DFT results

formula  space group  system  method  result  lab value
CeIrSn₃  I4mm  -  DFT (PBEsol)  density 9.404 g/cc; average distance from each atom to its closest neighbor 2.722 Å; cell length a 4.731 Å; lattice parameter c 10.86 Å; mean radius of the first coordination shell around the tin site 2.770 Å  -
Hf2V7C6  P1  -  DFT (r2SCAN)  density 7.821 g/cc; average distance from each atom to its closest neighbor 2.023 Å; cell length a 5.215 Å; unit-cell parameter b 5.215 Å; lattice parameter c 7.292 Å; mean radius of the first coordination shell around the vanadium site 2.075 Å  -
As₂BaCaSn  Cmc2₁  -  hybrid DFT (HSE06)  density 4.870 g/cc; average distance from each atom to its closest neighbor 2.889 Å; cell length a 4.121 Å; unit-cell parameter b 17.89 Å; lattice parameter c 8.248 Å; average Sn-site bond length (4 nearest neighbors) 2.976 Å  -
Cu₂Ga₂SeTe₃  Amm2  -  DFT (r2SCAN)  density 5.785 g/cc; average distance from each atom to its closest neighbor 2.520 Å; cell length a 8.419 Å; unit-cell parameter b 8.396 Å; lattice parameter c 11.83 Å  -
CaZnSi  P-6m2  -  DFT (PBEsol)  density 3.555 g/cc; average distance from each atom to its closest neighbor 2.646 Å; cell length a 4.114 Å; lattice parameter c 4.257 Å; average Ca-site bond length (12 nearest neighbors) 3.189 Å  -
Ru₂SnY₃  P4/mmm  -  DFT (PBEsol)  density 7.694 g/cc; average distance from each atom to its closest neighbor 2.957 Å; cell length a 3.456 Å; lattice parameter c 10.62 Å; average Sn-site bond length (14 nearest neighbors) 3.339 Å  -
Fe2Ni5Pd5  Pmm2  Pmm2 order with 38% unlike pairs  DFT (r2SCAN)  density 10.18 g/cc; average distance from each atom to its closest neighbor 2.542 Å; cell length a 3.707 Å; unit-cell parameter b 3.771 Å; lattice parameter c 10.93 Å  -
P₃S₂Te₂  C2/m  -  DFT (PBEsol)  density 4.409 g/cc; average distance from each atom to its closest neighbor 2.356 Å; cell length a 14.00 Å; unit-cell parameter b 3.777 Å; lattice parameter c 6.061 Å; interaxial angle β in the conventional cell 104.4 deg  -
Mg₂S₃TeZn₂  Cm  -  hybrid DFT (HSE06)  density 3.567 g/cc; average distance from each atom to its closest neighbor 2.411 Å; cell length a 13.39 Å; unit-cell parameter b 4.060 Å; lattice parameter c 7.017 Å; interaxial angle β in the conventional cell 100.2 deg  -
F  Cmce  -  r2SCAN+D3(BJ)  density 2.457 g/cc; average distance from each atom to its closest neighbor 1.416 Å; cell length a 4.912 Å; unit-cell parameter b 3.244 Å; lattice parameter c 6.446 Å; mean radius of the first coordination shell around the fluorine site 1.416 Å  F2 (solid): density 1.9 g/cm³
Na3YCl6  R-3  -  DFT (PBEsol)  density 2.350 g/cc; average distance from each atom to its closest neighbor 2.660 Å; cell length a 7.008 Å; lattice parameter c 18.47 Å; average Y-site bond length (6 nearest neighbors) 2.618 Å  a = 6.973, c = 18.684 Å (diffraction structure refinement)
MnO₃Pt  R3̄  -  DFT (r2SCAN)  density 8.701 g/cc; average distance from each atom to its closest neighbor 2.039 Å; cell length a 5.283 Å; lattice parameter c 14.12 Å; average Mn-site bond length (6 nearest neighbors) 2.184 Å  -
GeNa₆O₈S  I4₁/amd  -  DFT (r2SCAN)  density 2.635 g/cc; average distance from each atom to its closest neighbor 1.853 Å; cell length a 7.547 Å; lattice parameter c 16.40 Å; mean radius of the first coordination shell around the sodium site 2.316 Å  -
Cl₅H₆SeSn₂Ta  Cmc2₁  -  HSE06+D3  density 3.221 g/cc; average distance from each atom to its closest neighbor 2.004 Å; cell length a 8.986 Å; unit-cell parameter b 14.03 Å; lattice parameter c 11.13 Å; average Sn-site bond length (3 nearest neighbors) 1.692 Å  -
Cl₂IRb  P6₃/mmc  -  hybrid DFT (HSE06)  density 2.458 g/cc; average distance from each atom to its closest neighbor 2.749 Å; cell length a 5.336 Å; lattice parameter c 15.52 Å; average Rb-site bond length (6 nearest neighbors) 3.357 Å  -
AgAu₃Ca₂Mg₂Zn₂  C2  -  DFT (r2SCAN)  density 7.614 g/cc; average distance from each atom to its closest neighbor 2.705 Å; cell length a 5.778 Å; unit-cell parameter b 12.52 Å; lattice parameter c 5.794 Å; interaxial angle β in the conventional cell 94.06 deg  -